Calculated properties

We ran PET-OMat-S (machine-learned potential) on orthorhombic SiSn in Pmma and found that its shear modulus (Hill average) is 29.60 GPa and its Young's modulus (Hill average) is 74.69 GPa.
When chalcopyrite MgSiAs₂ in I4̄2d is calculated with r²SCAN+rVV10, the shear modulus (Hill average) is 31.65 GPa, the Young's modulus (Hill average) is 82.04 GPa, the elastic constant C11 is 107.6 GPa, the elastic constant C12 is 47.05 GPa, the elastic constant C13 is 56.05 GPa and the elastic constant C33 is 76.28 GPa.
When cubic cadmium mercury sulfide (Cd₃HgS₄) in P4̄3m is calculated with PET-OMAD-S (machine-learned potential), the shear modulus (Hill average) is 16.32 GPa, the Young's modulus (Hill average) is 44.86 GPa, the energy of mixing from HgS and CdS in the F-43m structure is 2.110 meV/atom, the Poisson's ratio (Hill average) is 0.375, the longitudinal speed of sound in a polycrystal is 3.828 km/s and the transverse speed of sound in a polycrystal is 1.713 km/s.
We ran PET-OMat-S (machine-learned potential) on tetragonal zirconium vanadium hydride (ZrV₂H₄) in I4₁/a and found that its shear modulus (Hill average) is 62.98 GPa, its Young's modulus (Hill average) is 167.3 GPa, its elastic constant C11 is 241.5 GPa, its elastic constant C12 is 138.1 GPa, its elastic constant C13 is 114.5 GPa and its elastic constant C33 is 242.8 GPa.
When orthorhombic AgCuAs₂Te₂ in Pmn2₁ is calculated with PET-OMat-S (machine-learned potential), the shear modulus (Hill average) is 14.16 GPa, the Young's modulus (Hill average) is 38.60 GPa, the Poisson's ratio (Hill average) is 0.363, the longitudinal speed of sound in a polycrystal is 3.369 km/s, the transverse speed of sound in a polycrystal is 1.562 km/s and the elastic Debye temperature is 173.6 K.
When In6P2As3Sb in Cm is calculated with PBE, the shear modulus (Hill average) is 24.84 GPa, the Young's modulus (Hill average) is 63.72 GPa, the highest zone-centre vibration of the computed cell is 288.6 cm⁻¹, the Poisson's ratio (Hill average) is 0.283, the Vickers hardness (empirical estimate) is 3.750 GPa and the longitudinal speed of sound in a polycrystal is 3.995 km/s.
We ran PBEsol on orthorhombic InAlPAs in Pmn2₁ and found that its shear modulus (Hill average) is 33.88 GPa and its Young's modulus (Hill average) is 87.39 GPa.
When In4P3Sb in P-43m is calculated with PET-MAD-S 1.6 (machine-learned potential), the shear modulus (Hill average) is 26.36 GPa, the Young's modulus (Hill average) is 68.76 GPa, the elastic constant C11 is 81.42 GPa, the elastic constant C12 is 47.01 GPa, the elastic constant C44 is 35.09 GPa and the Poisson's ratio (Hill average) is 0.304.
We ran SevenNet-0+D3(BJ) (machine-learned potential) on monoclinic BiSbBr₆ in C2 and found that its shear modulus (Hill average) is 4.69 GPa, its Young's modulus (Hill average) is 12.19 GPa, its highest zone-centre vibration of the computed cell is 153.2 cm⁻¹, its energy of mixing from BiBr3 and SbBr3 in the C2/m structure is 0.136 meV/atom and its Poisson's ratio (Hill average) is 0.301.
We ran PBE on monoclinic indium gallium arsenide (In₃Ga₂As₅) in Cm (remark: doubtful) and found that its shear modulus (Hill average) is 29.58 GPa, its Young's modulus (Hill average) is 74.69 GPa, its Poisson's ratio (Hill average) is 0.263, its Vickers hardness (empirical estimate) is 4.466 GPa, its longitudinal speed of sound in a polycrystal is 4.184 km/s and its transverse speed of sound in a polycrystal is 2.374 km/s.
When rhombohedral BaYbPBr in R3m is calculated with PET-OMat-S (machine-learned potential) (remark: doubtful: it relaxed to a cell whose proportions differ from the given one's by over 8%), the shear modulus (Hill average) is 17.42 GPa, the Young's modulus (Hill average) is 44.60 GPa, the elastic constant C11 is 68.23 GPa, the elastic constant C12 is 21.07 GPa, the elastic constant C13 is 24.10 GPa and the elastic constant C33 is 38.92 GPa.
We ran MACE-MPA-0 (machine-learned potential) on Na4ClF3 in Pm-3m and found that its shear modulus (Hill average) is 18.75 GPa, its Young's modulus (Hill average) is 47.83 GPa, its Poisson's ratio (Hill average) is 0.275, its longitudinal speed of sound in a polycrystal is 5.113 km/s, its transverse speed of sound in a polycrystal is 2.847 km/s and its elastic Debye temperature is 370.4 K.
When orthorhombic Fe-Co compound Fe₃Co in Immm is calculated with EAM (force field), the shear modulus (Hill average) is 75.09 GPa, the Young's modulus (Hill average) is 197.9 GPa, the Poisson's ratio (Hill average) is 0.318, the longitudinal speed of sound in a polycrystal is 5.872 km/s, the transverse speed of sound in a polycrystal is 3.035 km/s and the elastic Debye temperature is 447.8 K.
When Pb2Cd2Se3S in I4/mmm is calculated with MACE-MPA-0 (machine-learned potential), the shear modulus (Hill average) is 23.69 GPa, the Young's modulus (Hill average) is 61.18 GPa, the highest zone-centre vibration of the computed cell is 151.5 cm⁻¹, the Poisson's ratio (Hill average) is 0.291, the longitudinal speed of sound in a polycrystal is 3.350 km/s and the transverse speed of sound in a polycrystal is 1.818 km/s.
When InGa4AlN6 in P3 is calculated with PET-OMAD-S (machine-learned potential), the shear modulus (Hill average) is 91.34 GPa, the Young's modulus (Hill average) is 232.9 GPa, the highest zone-centre vibration of the computed cell is 708.4 cm⁻¹, the energy of mixing from Ga5AlN6 and In5AlN6 in the P31m structure is 7.055 meV/atom, the Poisson's ratio (Hill average) is 0.275 and the Vickers hardness (empirical estimate) is 13.79 GPa.
When cubic Ru in Fm3̄m is calculated with PET-OMat-S (machine-learned potential), the shear modulus (Hill average) is 165.1 GPa, the Young's modulus (Hill average) is 417.0 GPa, the elastic constant C11 is 427.5 GPa, the elastic constant C12 is 225.9 GPa, the elastic constant C44 is 229.8 GPa and the Poisson's ratio (Hill average) is 0.263. Measurements on Ru (P63/mmc) find a shear modulus of 172.6 GPa. Measurements on Ru (cph, P63/mmc) find a Young's modulus of 417 GPa. Measurements on Ru (hcp, P63/mmc) find a Poisson's ratio of 0.25 (298 K, annealed).
We ran PBEsol on orthorhombic copper aluminum oxide (CuAl₅O₈) in Pmna and found that its shear modulus (Hill average) is 97.41 GPa, its Young's modulus (Hill average) is 253.8 GPa and its highest zone-centre vibration of the computed cell is 794.0 cm⁻¹.
When monoclinic SnSi₇C₈ in Cm is calculated with PET-OMAD-S (machine-learned potential), the shear modulus (Hill average) is 152.5 GPa, the Young's modulus (Hill average) is 365.0 GPa, the Poisson's ratio (Hill average) is 0.197 and the Vickers hardness (empirical estimate) is 23.02 GPa.
We ran PET-OMat-S (machine-learned potential) on WRu3O8 in P2/m and found that its shear modulus (Hill average) is 100.0 GPa and its Young's modulus (Hill average) is 263.4 GPa.
When In2Ga3As5 in C2 is calculated with PBEsol, the shear modulus (Hill average) is 33.61 GPa, the Young's modulus (Hill average) is 84.74 GPa, the Poisson's ratio (Hill average) is 0.261, the Vickers hardness (empirical estimate) is 5.076 GPa, the longitudinal speed of sound in a polycrystal is 4.357 km/s and the transverse speed of sound in a polycrystal is 2.480 km/s.
We ran PET-OMat-S (machine-learned potential) on HfTaNbC3 in Imm2 and found that its shear modulus (Hill average) is 180.5 GPa, its Young's modulus (Hill average) is 444.5 GPa, its Poisson's ratio (Hill average) is 0.232, its longitudinal speed of sound in a polycrystal is 6.682 km/s, its transverse speed of sound in a polycrystal is 3.949 km/s and its elastic Debye temperature is 574.0 K.
We ran PET-OMAD-S (machine-learned potential) on zinc-blende GaSb and found that its shear modulus (Hill average) is 26.04 GPa, its Young's modulus (Hill average) is 66.15 GPa, its elastic constant C11 is 70.71 GPa, its elastic constant C12 is 36.60 GPa, its elastic constant C44 is 34.58 GPa and its Poisson's ratio (Hill average) is 0.270. In the lab, it shows a shear modulus of 34.2 GPa (isotropic average of measured elastic constants), a Young's modulus of 76 GPa (sphalerite), a C11 of 88.87 GPa (single crystal, 293 K, ultrasonic), a C12 of 40.23 GPa (single crystal, 300 K), a C44 of 43.2 GPa (300 K) and a Poisson's ratio of 0.3 (sphalerite).
When tetragonal indium aluminum gallium antimonide (In₄Al₃GaSb₈) in I4̄m2 is calculated with PET-MAD-S 1.6+D3(BJ) (machine-learned potential), the shear modulus (Hill average) is 22.78 GPa, the Young's modulus (Hill average) is 58.89 GPa, the highest zone-centre vibration of the computed cell is 309.3 cm⁻¹, the energy of mixing from InAlSb2 and InGaSb2 in the P-4m2 structure is 0.810 meV/atom, the Poisson's ratio (Hill average) is 0.293 and the Vickers hardness (empirical estimate) is 3.440 GPa.
We ran vdW-DF2 on cubic perovskite CaSnO₃ in Pm3̄m and found that its shear modulus (Hill average) is 76.04 GPa, its Young's modulus (Hill average) is 189.9 GPa, its elastic constant C11 is 254.9 GPa, its elastic constant C12 is 61.18 GPa, its elastic constant C44 is 64.63 GPa and its Poisson's ratio (Hill average) is 0.248. In the lab, CaSnO3 (Pnma) shows a shear modulus of 89.3 GPa (powder, ultrasonic interferometry).
When hexagonal Ca-Zn-Cu compound CaZn₃Cu₂ in P6/mmm is calculated with PET-MAD-S 1.6 (machine-learned potential), the shear modulus (Hill average) is 37.27 GPa, the Young's modulus (Hill average) is 96.10 GPa, the elastic constant C11 is 110.8 GPa, the elastic constant C12 is 43.47 GPa, the elastic constant C13 is 62.84 GPa and the elastic constant C33 is 135.4 GPa.
When K2BiSbO6 in R3 is calculated with PBEsol+D3, the shear modulus (Hill average) is 27.54 GPa, the Young's modulus (Hill average) is 72.30 GPa, the highest zone-centre vibration of the computed cell is 596.5 cm⁻¹, the energy of mixing from KSbO3 and KBiO3 in the R-3 structure is 1.244 meV/atom, the Poisson's ratio (Hill average) is 0.313 and the longitudinal speed of sound in a polycrystal is 4.451 km/s.
We ran PET-OMat-S (machine-learned potential) on hexagonal indium copper antimonide (InCu₂Sb) in P6̄m2 and found that its shear modulus (Hill average) is 30.31 GPa, its Young's modulus (Hill average) is 80.87 GPa, its elastic constant C11 is 116.4 GPa, its elastic constant C12 is 69.77 GPa, its elastic constant C13 is 61.67 GPa and its elastic constant C33 is 113.3 GPa.
We ran PET-MAD-S 1.6 (machine-learned potential) on In2Al4Ga2As5N3 in Pm and found that its shear modulus (Hill average) is 47.23 GPa, its Young's modulus (Hill average) is 120.5 GPa, its highest zone-centre vibration of the computed cell is 696.1 cm⁻¹, its energy of mixing from In2Ga6As5N3 and In2Al6As5N3 in the Pm structure is 28.28 meV/atom, its Poisson's ratio (Hill average) is 0.276 and its Vickers hardness (empirical estimate) is 7.132 GPa.
When zinc-blende AlSb is calculated with r²SCAN, the shear modulus (Hill average) is 32.29 GPa, the Young's modulus (Hill average) is 81.24 GPa, the elastic constant C11 is 86.08 GPa, the elastic constant C12 is 40.88 GPa, the elastic constant C44 is 41.01 GPa and the Poisson's ratio (Hill average) is 0.258. As measured, it has a shear modulus of 31.1 GPa (zincblende, isotropic polycrystal average), a Young's modulus of 83 GPa (polycrystal, 298 K), a C11 of 89.4 GPa (ZnS type, single crystal, adiabatic), a C12 of 44.27 GPa (single crystal, 300 K), a C44 of 40.76 GPa and a Poisson's ratio of 0.268 (isotropic average of measured elastic constants).
When rhombohedral scandium gallium aluminum oxide (ScGaAl₂O₆) in R3 is calculated with MACE-MPA-0 (machine-learned potential), the shear modulus (Hill average) is 98.56 GPa, the Young's modulus (Hill average) is 254.0 GPa, the elastic constant C11 is 364.7 GPa, the elastic constant C12 is 156.6 GPa, the elastic constant C13 is 112.6 GPa and the elastic constant C33 is 319.9 GPa.
When Y₂ZnSe₄ spinel is calculated with PBE, the shear modulus (Hill average) is 23.36 GPa, the Young's modulus (Hill average) is 61.42 GPa, the elastic constant C11 is 80.11 GPa, the elastic constant C12 is 42.82 GPa, the elastic constant C44 is 27.16 GPa and the Poisson's ratio (Hill average) is 0.315.
We ran PBE on ZrTiS4 in P21212 and found that its shear modulus (Hill average) is 37.45 GPa and its Young's modulus (Hill average) is 91.26 GPa.